Simulation summary

With LDA, we obtain for Ga3As2N in Cmc21 an E_form of -0.42 eV/atom.
Calculations on the gamma-CuTi (100) surface (t_film = 4.7 Å) with RPBE yield an E_vac − EF of 3.50 eV.
With PBEsol, we obtain for hexagonal MoP an electronic DOS in a window of about ±0.2 eV centered on the Fermi energy of 0.407 states/eV per atom and an average vF of 6.026 10⁵ m/s.
Calculations on the α-PbO2-type O2Sn (100) surface (t_film = 9.6 Å) with PBE yield a calculated E_gap of 1.04 eV. Experimentally, O2Sn (Pbcn) has a band gap of 3.79 eV (film, (100) face, optical transmittance).
Calculations on the CoGe2Mn (100) surface in C2/m (t_film = 5.5 Å) with PBEsol yield a surface energy γ of 1.91 J/m².
Calculations on AuCuSn2 in P-3m1 with PET-OMAD-S (machine-learned potential) yield a V/N of 20.3 Å^3/atom.
Calculations on the AuGe4K3 (100) surface in Pmmn (t_film = 16.4 Å) with HSE06@PBE yield an ionisation energy of 3.31 eV.
With vdW-DF, we obtain for an Au-on-Zn substitution in ordered Mg0.5Cd0.25Zn0.25O in P4mm (sublattice concentration 1/4) (remark: doubtful) a total magnetic moment per cell of 0.234 μ_B and a largest on-site spin moment of 0.093 μ_B.
Calculations on the L12 FeNi3 (111) surface in Pm-3m (t_film = 4.1 Å) with PBE (remark: doubtful) yield an electronic DOS in a window of about ±0.2 eV centered on the Fermi energy of 1.196 states/eV per atom and a spin polarization around the Fermi energy of -67.76 %.
Calculations on the (010) surface of Pb2SnSe2Te in Imm2 (9.3 Å film) with PBE yield an ionisation energy of 4.18 eV.
Calculations on a neutral K self-interstitial in ClHK2 in R-3m (periodic cell with 28 atoms) with LAK yield a calculated max. energy gap near EF of 4.051 eV and a calculated energy gap between occupied and unoccupied states of 0.000 eV.
Calculations on O9RuSr3TiZr in P3m1 with PBE yield a net magnetization of 0.13 Bohr magnetons per atom.
Calculations on the ordered NiGe0.5Si0.5 (010) surface in P21/m (t_film = 10.1 Å) with PW91 yield an electronic DOS in a window of about ±0.2 eV centered on the Fermi energy of 0.366 states/eV per atom.
Calculations on zinc blende AlSb with PBE yield a V/N of 30.3 Å^3/atom. Experiment gives it a volume of 28.86 Å³/atom (diffraction).
Calculations on MgCd5 in P-62m with PBEsol yield a calculated E_gap of 0.00 eV.
Calculations on ordered Sr0.5Ca0.5Te in P4/mmm with MACE-MPA-0 (machine-learned potential) yield an E_form of -1.71 eV/atom.
With PBE, we obtain for ordered LiTa0.5Nb0.5O3 in R-3 an electron effective mass m* of 0.63 mₑ.
With HSE06, we obtain for a film with its surfaces parallel to the (010) planes of RuTe2 (around 13 angstroms thick, outermost tellurium swapped out for selenium) an electron affinity of 4.52 eV.
Calculations on Al5As2InP4 in Cm with PBE+D3 yield a V/N of 22.3 Å^3/atom.
Calculations on ordered Sn0.2Si0.3Ge0.5 in C2 with r2SCAN yield a calculated E_gap of 0.71 eV.
With PBE+D3(BJ), we obtain for beta-InSe in P63/mmc an electron effective mass m* of 0.07 mₑ. Measurements on InSe (phase not stated) find an electron mass of 0.143 m_e.
With PET-OMAD-S (machine-learned potential), we obtain for the C4NbTa2Ti (11-20) surface in R3m (t_film = 4.7 Å) a surface energy γ of 3.72 J/m².
With PBE, we obtain for the InO2S2Ta (100) surface in Cmmm (t_film = 13.5 Å) an avg. NN distance rNN of 2.113 Å, a slab thickness between the outermost nuclei of 13.27 Å and a min. internuclear distance of 1.840 Å.
Calculations on the (0001) surface of hcp Zn in P63/mmc (16.2 Å film) with PBEsol yield an avg. NN distance rNN of 2.635 Å, a slab thickness between the outermost nuclei of 13.95 Å and a min. internuclear distance of 2.635 Å.
With LAK, we obtain for the CdPbSeTe (11-20) surface in P3m1 (t_film = 6.9 Å) an electron affinity of 3.23 eV.
Calculations on a Nb-on-Zr substitution in Ni4ZnZr in F-43m (sublattice concentration 1/4) with PBE (remark: doubtful: it includes the strain energy of another functional's geometry) yield a substitution energy E_sub of 1.22 eV.
With r2SCAN, we obtain for a Zr-on-Bi substitution (site 2 of 2) in a sheet of Bi2InS2SbTe4 (sublattice concentration 1/4) an a of 4.259 Å, a b lattice parameter of 7.309 Å, a thickness d from the bottommost to the topmost atom of 7.008 Å, a mean distance between the dopant and its 6 nearest neighbours of 2.783 Å and an areal strain based on area per atom of 0.272 %.
With HSE06, we obtain for the (110) surface of CrTi3ZrN5 in I4mm (8.6 Å film) (remark: doubtful: this k-mesh is coarse for a metal) an E_vac − EF of 2.54 eV.
Calculations on an As-on-Ge substitution (site 2 of 2) in CGe3Si4 in Amm2 (sublattice concentration 1/12) with AM05 (remark: doubtful: it includes the strain energy of another functional's geometry) yield a substitution energy E_sub of -0.29 eV.
With PBE, we obtain for B27 SiTi an E_form of -0.77 eV/atom. When SiTi (Pnma) is measured, the formation enthalpy is -39.2 kcal/mol (orthorhombic).
With PBE, we obtain for the (10-10) surface of ZrN in P63/mmc (8.3 Å film) an electronic DOS in a window of about ±0.2 eV centered on the Fermi energy of 0.386 states/eV per atom.
With PBEsol, we obtain for the B2CrFe (010) surface in Pmc21 (t_film = 8.1 Å) a surface energy γ of 3.67 J/m².